Calculated properties

Ca4Si5Ge3 [R3m]
functional: r2SCAN
DOS near E_F (about ±0.4 eV): 0.228 states/eV per atom
formation energy referenced to the R-3m phases of CaSi2 and CaGe2: 8.957 meV per atom

Ti2FeS4 [C2/m], (001) surface plane, 10.0 Å slab
functional: LDA
remark: doubtful
DOS near E_F (about ±0.2 eV): 0.520 states/eV per atom

ZrO2 [P42/nmc], Nb_Zr center, 1/8 substitution
functional: LDA
net μ_spin per cell: 0.985 μ_B

NbTiS4 [Cmmm], (100) surface plane, 12.5 Å slab
functional: PBEsol
surface energy: 0.48 J/m^2

Sn2SiC [R3m]
functional: r2SCAN
formation energy from the elements: 0.56 eV atom⁻¹

Mg4SeTe3 [P-4m2], As substituting for Se, 1 in 4
functional: SevenNet-0 (machine-learned potential)
ΔE_sub: 1.67 eV

Sn2Ge6S3Se5 [Pm]
functional: HSE06@PBE
calculated electronic band gap: 1.24 eV

β-Si3N4, (0001) surface plane, 4.4 Å slab
functional: LDA
conduction band minimum below the vacuum level: 4.81 eV
measured: Si3N4 (amorphous): electron affinity = 2 eV

AlGa4Sb5 [R3m]
functional: PBEsol
mean atomic volume: 28.7 Å³/atom

Ti2Zr [P6/mmm], (10-10) surface plane, 8.1 Å slab
functional: PBE
DOS near E_F (about ±0.2 eV): 1.704 states/eV per atom

zinc-blende CdSe [F-43m], (110) surface plane, 8.8 Å slab
functional: MS2
remark: doubtful: it includes the strain energy of another functional's geometry
surface energy: 0.32 J/m^2

Pb3BiK2 [R-3m]
functional: PBEsol
mean atomic volume: 34.5 Å³/atom

TlNi2S2 [I4/mmm], (100) surface plane, 5.6 Å slab
functional: r2SCAN
E_vac − E_F: 4.68 eV

Au3RbSe2 [P-3m1]
functional: r2SCAN
calculated maximum gap around the Fermi energy: 1.528 eV
calculated HOMO-LUMO gap: 1.528 eV

MgCdSn2O6 [R3]
functional: PBEsol
calculated maximum gap around the Fermi energy: 1.773 eV
calculated HOMO-LUMO gap: 1.773 eV

NiPt4Si5 [P3m1], Al_Si center (site 2 of 5), 20% Al doping
functional: PBE
unit-cell edge length a: 3.772 angstrom
c: 13.09 angstrom
average distance from the dopant site to its 7 nearest neighbors: 2.538 angstrom
volume change per atom: 0.334 %

NbFeSb [F-43m], neutral Sb-on-Fe antisite, 24-atom cell
functional: PBEsol
mean outward relaxation of the nearest neighbours around the defect: 0.199 angstrom
displacement d_max of the most displaced host atom: 0.238 angstrom

AlNiZr [P-62m]
functional: PBEsol
unit-cell edge length a: 6.814 angstrom
c: 3.487 angstrom
volumetric mass density: 6.285 g/cm3
avg. NN distance r_NN: 2.560 angstrom
average bond length from Zr to its 11 closest atoms: 2.854 angstrom
measured: a = 6.915 Å (X-ray diffraction)

YAl2 [Fd-3m], Lu substituting for Y, 1 in 8
functional: AM05
remark: doubtful
DOS near E_F (about ±0.4 eV): 0.501 states/eV per atom

Al4CuRh [I422]
functional: PBE
unit-cell edge length a: 6.028 angstrom
c: 5.053 angstrom

SiGe2N4 [P21/m], (010) surface, 6.0 Å film
functional: r2SCAN
conduction band minimum below the vacuum level: 4.64 eV

Ga2SeS [P-3m1]
functional: PBE+D3(BJ)
unit-cell edge length a: 3.693 angstrom
c: 15.69 angstrom
volumetric mass density: 4.489 g/cm3
avg. NN distance r_NN: 2.418 angstrom
average spacing between adjacent layers: 7.847 angstrom

β-NaS [P63/mmc], V_Na^{0} center (site 2 of 2), 32-atom simulation cell, Na-rich chemical potentials
functional: PBE
remark: doubtful: it includes the strain energy of another functional's geometry
ΔE_f: 2.36 eV

ZrSnSr2O6 [I4/m]
functional: PBEsol
mean atomic volume: 13.5 Å³/atom